Compound; Space group; Case; experiment; Method; Result
In₆Se₅S; Cm; -; -; SevenNet-l3i5+D3(BJ) (machine-learned potential); formation energy -0.51 eV per atom
GaSe; P6₃/mmc; (112̄0) surface, 5.8 Å film; GaSe (P-6m2): work function = 5.2 eV (ultraviolet photoemission in ultrahigh vacuum); PBE+SOC; WF 5.04 eV